{"compound": "orthorhombic Co5RhMo2", "space_group": "No. 38", "method": "r²SCAN", "net magnetization [μ_B/atom]": 0.49}
{"compound": "triclinic V2CuO6", "space_group": "No. 2", "system": "-2% uniaxial strain along [001]", "method": "HSE", "largest atomic spin magnetic moment [Bohr magnetons]": 0.767, "experimental value": "V2CuO6 (P-1): ordered moment = 0.72 μB (for Cu, assuming one of two possible magnetic structures, extrapolated to 0 K, by neutron diffraction, on a powder)"}
{"compound": "triclinic SnCu2SiF12", "space_group": "No. 2", "method": "GGA-PBEsol", "largest atomic spin magnetic moment [Bohr magnetons]": 0.787}
{"compound": "BaIrF6", "space_group": "R-3m", "method": "vdW-DF", "density of states within about 0.2 eV of the Fermi energy [states/eV per atom]": 0.890, "spin polarization P close to the Fermi level [%]": -98.15, "largest atomic spin magnetic moment [Bohr magnetons]": 0.662}